Calculated properties

Crystal	Symmetry	Case	Theory	Remark	Calculated band gap Eg [eV]	experimental value
tetragonal CaSnS2	P4/nmm	-	DFT (PBEsol)	-	0.47	-
(100) monoclinic Nb4Ru surface	C2/m	t_film = 12.9 Å	hybrid DFT (HSE06)	-	0.00	-
(100) monoclinic KLiZnTe2 surface	C2/m	t_film = 12.0 Å	optB86b-vdW	-	1.44	-
rhombohedral YZnAsO	R-3m	-	hybrid DFT (HSE06)	-	1.44	YZnAsO (P4/nmm): band gap 1.9 eV (optical)
MnRhPtAl	F-43m	(110) surface, 4.3 Å film	DFT (r2SCAN)	-	0.00	-
(100) monoclinic Sn3TeSe3 surface	P21/m	t_film = 8.8 Å	hybrid DFT (HSE06)	-	0.00	-
Rb2MgCrH6	P-3m1	-	hybrid DFT (HSE06)	-	2.00	-
monoclinic Sc4Au2HgAl	C2/m	-	hybrid DFT (HSE06)	-	0.00	-
monoclinic SnPt3S8	P2/m	-	r²SCAN+D3(BJ)	-	1.22	-
(010) monoclinic Mn3ReO6 surface	P21/c	t_film = 10.5 Å	DFT (r2SCAN)	not the ground state; doubtful	0.29	-
Hf3Co4Ge2Si2	Immm	-	DFT (PBEsol)	-	0.00	-
tetragonal MgHgZn2Se4	I-4	-	hybrid DFT (HSE06)	-	1.86	-
(10-11) rhombohedral Rh3In4 surface	R-3m	t_film = 11.5 Å	SCAN+rVV10	-	0.00	-
tetragonal Sr2Pd4SnGe3	P-4m2	-	hybrid DFT (HSE06)	-	0.00	-
(10-10) trigonal Ti3MoAl2 surface	P-3m1	t_film = 7.7 Å	DFT (PBEsol)	-	0.00	-
Pt3AgCu8	-	(001) film, about 13 Å thick ({111} on the underlying cubic axes)	hybrid DFT (HSE06)	-	0.00	-
orthorhombic HfZrCu3	Cmcm	-	vdW-DF3-opt2	-	0.00	-
BaZrN2	-	thin (100)-oriented layer, t ≈ 10 Å, outermost Ba atoms replaced with Ca	hybrid DFT (HSE06)	-	2.14	-
tetragonal IrAu2Zn5	I4/mmm	-	hybrid DFT (HSE06)	-	0.00	-
Mn3Co	-	(0001) film, about 8 Å thick, with Ru for the outermost Co	DFT (r2SCAN)	-	0.00	-
orthorhombic LaI3	Cmcm	-	HISS	-	2.97	band gap 3.3 eV
rhombohedral Tl2ZrBr6	R-3	-	DD-r²SCANH	-	4.29	-
cubic Ti4NiPt3Ge4	P-43m	-	HISS	-	1.10	-
GaAl4PAs4	Cm	(010) surface, 8.0 Å film	rSCAN	-	1.53	-